| crystal | symmetry | case | expt. | method | remark | result |
|---|---|---|---|---|---|---|
| trigonal ordered GeS1.5Se0.5 | P3m1, No. 156 | - | - | r2SCAN+D3(BJ) | doubtful: the cell is unstable against strain in DFT | shear modulus (Hill average) 26.60 GPa; Young's modulus (Hill average) 65.78 GPa; elastic constant C11 163.1 GPa; elastic constant C12 45.74 GPa; elastic constant C13 10.49 GPa; elastic constant C33 32.75 GPa |
| rhombohedral aluminum antimonide | R-3m, No. 166 | 2 GPa | AlSb (F-43m) at ambient pressure: volume = 28.86 Å³/atom (diffraction) | PBEsol+D3(BJ) | - | volume 21 Å³/atom |
| trigonal GeBi2Sb2Te7 | P3m1, No. 156 | - | - | GLLB-SC | - | hole mass (harmonic mean over directions) 0.075 m_e |
| B2 titanium aluminide | - | - | - | DFT-PBEsol | - | density of states within about 0.2 eV of the Fermi level 1.165 states/eV per atom; mean Fermi velocity 2.717 10⁵ m/s; energy relative to the P3m1 structure -166.5 meV/atom |
| orthorhombic Cu-Al compound CuAl5 | Pmmn, No. 59 | 4.5 GPa | - | DFT-PBEsol | - | density of states within about 0.4 eV of the Fermi level 0.384 states/eV per atom |
| hexagonal tantalum vanadium nitride TaV4N5 | P-6m2, No. 187 | - | - | DFT-PBEsol | - | formation energy -1.3 eV/atom |
| monoclinic ordered Zr0.5Ti0.5Si | P2_1/m, No. 11 | (100) plane strained biaxially by +1% | - | DFT-PBE | - | longest distance from Ti to its first shell of neighbours 2.867 Å; strain normal to the (100) plane -0.521 % |
| trigonal ordered Si0.5Ge0.5 | P3m1, No. 156 | - | Si0.5Ge0.5 (diamond-type random alloy, Fd-3m): highest zone-centre phonon = 490 cm⁻¹ (film, 300 K, Raman scattering) | DFT-PBEsol | without LO-TO splitting | highest zone-center phonon 478 cm-1 |
| monoclinic cadmium manganese selenide CdMnSe2 | C2/m, No. 12 | (010) plane strained biaxially by -0.5% | - | DFT-PBE | - | magnetic moment 0.0 μB/atom |
| rhombohedral ordered Sc0.5Al0.5N | R-3m, No. 166 | uniaxially strained by +1% along [11-20] | - | AM05 | doubtful | electron effective mass 0.35 m_e |
| hexagonal magnesium zinc oxide Mg2ZnO3 | P-6m2, No. 187 | (0001) plane strained biaxially by +0.5% | - | DFT-r2SCAN | - | electron effective mass 0.33 m_e |
| orthorhombic Al3PAs2 | Imm2, No. 44 | 3 GPa | - | CHGNet 0.3.0 (machine-learned potential) | without LO-TO splitting | highest zone-center phonon 312 cm-1 |
| PtPdAu6 | P4/mmm | +1.2% biaxial strain in the (001) plane | - | DFT-PBE | - | strain normal to the (001) plane -2.126 % |
| cubic Ni-Mn-Al compound Ni4MnAl3 | Im-3m, No. 229 | - | - | DFT-PBE | - | density 6.340 g/cm³; mean distance to the nearest neighbour 2.507 Å; lattice constant a 5.791 Å; mean distance from the Al site to its 12 nearest neighbours 2.637 Å |
| SnGe3Si2N8 | Pm | -0.75% uniaxial strain along [100] | - | DFT-PBE | - | electron effective mass 0.29 m_e |
| tetragonal TiSi3O8 | P-4m2, No. 115 | uniaxially strained by +2% along [001] | - | DFT-r2SCAN | doubtful | hole mass (harmonic mean over directions) 1.565 m_e |
| monoclinic strontium zinc tungstate | P2_1/c, No. 14 | - | - | DFT-PBEsol | - | computed smallest direct gap 3.154 eV |
| rhombohedral In7P5As2 | R3m, No. 160 | uniaxially strained by +2.4% along [0001] | - | DFT-PBEsol | - | mean transverse strain -0.523 % |
| trigonal ordered Ga0.625In0.375N | P3m1, No. 156 | - | - | PET-OMat-S (machine-learned potential) | without LO-TO splitting | highest zone-center phonon 675 cm-1 |
| trigonal gallium indium phosphide Ga2InP3 | P3m1, No. 156 | (0001) plane strained biaxially by -2.25% | - | HSE06@PBE | - | computed smallest direct gap 1.856 eV |
| cubic potassium cadmium iodide KCdI3 | Pm-3m, No. 221 | - | - | DFT-PBEsol | - | volume 40 Å³/atom |
| ZrTiP2Cl2 | - | freestanding sheet | - | DFT (LDA) | doubtful | electron affinity 4.9 eV |
| tetragonal CaAgOF | P4/nmm, No. 129 | - | - | SevenNet-0 (machine-learned potential) | - | lowest optical phonon at the zone centre (negative if imaginary) -170.4 cm⁻¹ |
| orthorhombic silver(I) tetrafluoroborate | Cmcm, No. 63 | - | - | RPBE | doubtful: it includes the strain energy of another functional's geometry | formation energy -2.2 eV/atom |